DFT results

| formula | symmetry | case | measured | method | remark | result |
|---|---|---|---|---|---|---|
| Ag2Au6Mn | C2/m | biaxially strained by -2.4% in the (100) plane | - | DFT-PBEsol | - | calculated bandgap energy 0.00 eV |
| ScTi2VO6 | R3 | R3 order with 88% unlike pairs | - | DFT-PBEsol | - | density of states within about 0.4 eV of the Fermi energy 0.484 states/eV per atom; spin polarization near the Fermi level -6.80 %; largest atomic spin magnetic moment 1.862 μB |
| Ir3CeB | Pm-3m | biaxially strained by -1.6% in the (001) plane | - | DFT-PBEsol | - | D_calc 16.35 g/cc; average nearest-neighbor distance 2.262 Å; minimum first-shell distance around B 2.077 Å; distance from B to its farthest first-shell neighbor 2.141 Å; (001) out-of-plane strain 1.431 % |
| ordered Al0.5In0.5S | R-3m | - | - | SCAN+rVV10 | - | V/N 20.1 Å3/atom |
| Nb4O5 | P42/nmc | biaxially strained by +2.4% in the (100) plane | unstrained Nb4O5 (P42/nmc): volume = 11.83 Å³/atom (diffraction) | DFT-PBEsol | - | V/N 11.9 Å3/atom |
| PtNi2Ge4 | R-3m | +2.4% biaxial strain in the (0001) plane | - | DFT-r2SCAN | - | (0001) out-of-plane strain -1.229 % |
| InPd2Pt3 | Fddd | - | - | DFT-r2SCAN | - | a 5.687 Å; b lattice parameter 7.894 Å; length of lattice vector c 16.90 Å; D_calc 15.99 g/cc; average nearest-neighbor distance 2.775 Å; minimum first-shell distance around Pt 2.759 Å |
| BaRhO6Br | P312 | - | - | DFT-PBEsol | - | bulk modulus K 95 GPa |
| Zr4AsSe5 | C2/m | biaxially strained by -2.4% in the (001) plane | - | DFT-PBEsol | - | V/N 22.1 Å3/atom |
| CuHgSSe | P3m1 | - | - | DFT-r2SCAN | - | ΔE_f -0.16 eV/atom |
| Ga5Ir2Ba | Immm | [001]–[100] shear strain: +4.5% | - | DFT-r2SCAN | - | average nearest-neighbor distance 2.568 Å; minimum first-shell distance around Ba 3.524 Å; distance from Ba to its farthest first-shell neighbor 4.285 Å |
| KSiO2H | Cmcm | - | - | DFT-HSE06 | doubtful: it relaxed to a cell whose proportions differ from the given one's by over 8% | ΔE_f -1.50 eV/atom |